We ran PBEsol on monoclinic TaAsP (space group C2/m) and found that its mean atomic volume is 16.7 Å^3/atom. When a neutral Al-on-In antisite in InAlO3 (space group R32) (40-atom cell) is calculated with LDA, the calculated largest spacing between adjacent energy levels near the Fermi level is 2.656 eV and the calculated HOMO-LUMO energy gap ΔEHL is 2.656 eV. When bulk NiS (hexagonal NiAs-type, low-temperature phase, P63/mmc) is measured, the band gap is 0.15 eV (single crystal, optical reflectivity). When a (11-20) slab of rhombohedral nickel monosulfide (d_slab = 4.7 Å) is calculated with PBEsol, the calculated band gap is 0.00 eV. When a (001)-oriented slab of nickel monosilicide (roughly 8 angstroms thick) is calculated with PW91, the calculated band gap is 0.00 eV.